Compound  Space group  Case  Method  Remark  Result  lab value
BaGaN  P4/nmm  -  HSE06  -  formation energy -0.44 eV per atom  -
BiSc₅Te₄  Immm  -  r²SCAN  -  elongation of the equilibrium shape 1; flatness of the equilibrium shape 1.007; mean surface energy of the equilibrium shape 0.43 J/m²; formation energy of a 5 nm particle -1.085 eV per atom  -
Tl₂ZnCl₈  C2/m  -  r2SCAN+rVV10  -  shear modulus 9 GPa; Young's modulus 22 GPa  -
ZrSbSe  Immm  -  r²SCAN  -  net magnetic moment 0.00 μB per atom  -
WSi₁₅C₁₆  Cm  (001) surface  r²SCAN  may be polar  surface energy 2.38 J/m²  -
LuSnSbO₆  P312  (21̄1̄2) surface  r²SCAN  -  surface energy 1.33 J/m²  -
LiCrMo₂O₈  P1̄  -  r2SCAN+U  -  largest atomic moment 2.38 μB; magnetisation 0.00 T; lead of parallel spins over the best other order -4 meV per magnetic atom  ordered moment 2.3 μB (for Cr, low-temperature neutron diffraction)
ScHfGe₄  Amm2  -  r²SCAN  -  elongation of the equilibrium shape 1.03; flatness of the equilibrium shape 1.11; share of the equilibrium shape on its main form of face 29.6 %; mean surface energy of the equilibrium shape 1.25 J/m²; formation energy of a 5 nm particle -0.364 eV per atom; sphericity of the equilibrium shape 0.94  -